First-principles data

Compound	Space group	Theory	Result	expt.
cubic scandium fluoride	-	AM05	length of lattice vector a 4.031 Å	a = 4.01 Å (cubic, A-site-vacant perovskite)
La₃Ni	Pnma	optB88-vdW	length of lattice vector a 7.125 Å; lattice parameter b 10.169 Å; lattice parameter c 6.549 Å	-
orthorhombic calcium stannate	-	rev-vdW-DF2	length of lattice vector a 5.718 Å; lattice parameter b 7.927 Å; lattice parameter c 5.531 Å	a = 3.93 Å (perovskite, cubic perovskite cell, on the paper's own axes)
green phase Er211	-	revPBE	length of lattice vector a 12.230 Å; lattice parameter b 5.699 Å; lattice parameter c 7.251 Å	a = 12.142, b = 5.646, c = 7.107 Å (diffraction, on the paper's own axes)
α-silver gallium oxide	R-3m	BEEF-vdW	length of lattice vector a 3.055 Å; lattice parameter c 18.940 Å	a = 2.989, c = 18.523 Å (3-layer polytype, powder XRD)
K4Nb2S11	Pca21	SCAN	length of lattice vector a 13.210 Å; lattice parameter b 7.452 Å; lattice parameter c 17.986 Å	a = 13.107, b = 7.471, c = 17.966 Å (293 K, diffraction, on the paper's own axes)
KB₃O₅ (potassium triborate)	P2₁/c	BLYP	length of lattice vector a 9.674 Å; lattice parameter b 6.765 Å; lattice parameter c 21.506 Å; unit cell parameter beta 93.92 degrees	-
spinel cadmium indate	Fd-3m	HSE06 hybrid DFT	length of lattice vector a 9.192 Å	a = 9.115 Å (spinel)